Formula  Space group  System  Functional  Volume [Å³ per atom]  measured
Ag4PdCuSn2  Pm  +0.75% biaxial strain in the (001) plane  PET-OMat-S (machine-learned potential)  18.1  -
BaFe2PAs  I4mm  +3.6% uniaxial strain along [110]  DFT (r2SCAN)  18.9  -
Cd3Au2Ni3  Pmmm, no. 47  +1.6% biaxial strain in the (001) plane  DFT (r2SCAN)  15.7  -
SnSiGe2  P3m1  -  DFT-PBE  25.9  -
TiWCo4  F-43m  -  DFT-PBE  12.1  -
MoHfCN  P-6, no. 174  -  MACE-MPA-0 (machine-learned potential)  11.9  -
ordered Ge0.9375Si0.0625  P3m1, no. 156  -  GFN1-xTB (tight binding)  24.2  -
rock salt hafnium(IV) carbide  -  -  optB88-vdW  12.5  -
ordered In0.5Ga0.5As  P3m1, no. 156  +0.75% biaxial strain in the (11-20) plane  DFT (r2SCAN)  25.9  -
ordered Mg0.5Cd0.5Te  P-4m2, no. 115  -  r²SCAN+D3(BJ)  33.7  -
B1 silver monochloride  -  -  DFT (r2SCAN)  21.3  volume = 21.33 Å³/atom (diffraction)
TiZr5N6  C2/m, no. 12  -  DFT-PBEsol  11.4  -
Fe5Co4Pd  P4/m  -0.8% uniaxial strain along [110]  PET-OMat-S (machine-learned potential)  12.0  -
NbMoN2  P-6m2  at 10 GPa  MACE-MPA-0 (machine-learned potential)  10.3  -
ordered Sn0.5Ge0.5S1.5Se0.5  Ima2, no. 46  +3% biaxial strain in the (001) plane  DFT (r2SCAN)  23.7  -
hexagonal boron nitride  -  -  rev-vdW-DF2  8.9  volume = 9.04 Å³/atom (diffraction)